formula, space group, system, theory, remark, result, expt.
B₆P, "R3̄m, #166", [0001] axis strained uniaxially by +0.5%, HSE06 hybrid DFT, -, calculated smallest direct gap 3.497 eV, -
R-MnO₂, -, -3% biaxial strain parallel to (001), DFT (PBE), -, "hole mass (harmonic mean over directions) 1.762 m_e; largest spin moment on one atom 2.556 μB; energy relative to the unstrained cell 16.20 meV/atom; mean in-plane stress, positive in tension -7.908 GPa", "unstrained MnO2 (rutile, P42/mnm): ordered moment = 2.34 μB (for Mn, neutron scattering)"
rock-salt InSe, Fm-3m, at 1 GPa, PBE+SOC, -, calculated band gap 0.0 eV, "InSe (phase not stated) at ambient pressure: band gap = 1.3 eV (298 K, direct, bulk)"
Ba₃CaAs₂O, "P4/mmm, #123", -, DFT (PBE), -, energy of formation -1.3 eV per atom, -
Zn₃S₂Se, "Cm, #8", [100] axis strained uniaxially by -0.8%, Stillinger-Weber (force field), -, volume 21 Å³ per atom, -
SnGeSe2, Pmn21, +2.4% biaxial strain in the (010) plane, DFT-LDA, -, "energy relative to the unstrained cell 7.385 meV/atom; mean in-plane stress, positive in tension 1.948 GPa", -
Sb₂SeTe₂, -, "freestanding sheet, biaxial strain ε∥ = -1.5%", PET-OMat-S (machine-learned potential), -, lowest optical phonon at the zone centre (negative if imaginary) 46.79 cm⁻¹, -
inverse Heusler Mn₂RuSi, "F4̄3m, #216", -, DFT (PBEsol), doubtful, density of states within about 0.2 eV of the Fermi level 0.308 states/eV per atom; mean Fermi velocity 2.392 10⁵ m/s; spin polarisation near the Fermi level 79.09 %; largest spin moment on one atom 2.465 μB, -
Bi₂RuFeO₆, "R3, #146", +1.6% biaxial strain parallel to (0001), MACE-MPA-0 (machine-learned potential), -, volume 13 Å³ per atom, -
Ge₃Si, "P3m1, #156", strained +5.4% in shear between [11̄00] and [0001], GFN1-xTB (tight binding), -, lowest optical phonon at the zone centre (negative if imaginary) 54.63 cm⁻¹, -
GaAlN₂, "P3m1, #156", -1% biaxial strain parallel to (0001), DFT (PBEsol), -, calculated smallest direct gap 2.857 eV, -
CNH6F, -, sheet, DFT (PBEsol), -, mean in-plane Young's modulus of the sheet 7.99 N/m, -
NaCl-type AgCl, -, +2.4% biaxial strain parallel to (111), r2SCAN meta-GGA, -, mean electron mass 0.29 electron masses, unstrained AgCl (Fm-3m): electron mass = 0.41 m_e (polaron)
Y₄AsO₄Cl, "P2/m, #10", [010] axis strained uniaxially by +0.5%, DFT (PBE), -, mean electron mass 0.71 electron masses, -
ZrGeSi₄N₈, "Pm, #6", -, DFT (PBEsol), -, hole mass (harmonic mean over directions) 1.276 m_e, -
SnSi₂Ge₃, "C222, #21", -1% biaxial strain parallel to (001), DFT (PBEsol), -, lattice constant a 5.672 Å; lattice constant b 17.00 Å; lattice constant c 5.789 Å; density 4.673 g/cm³; mean distance to the nearest neighbour 2.442 Å; shortest distance from Ge to its first shell of neighbours 2.408 Å, -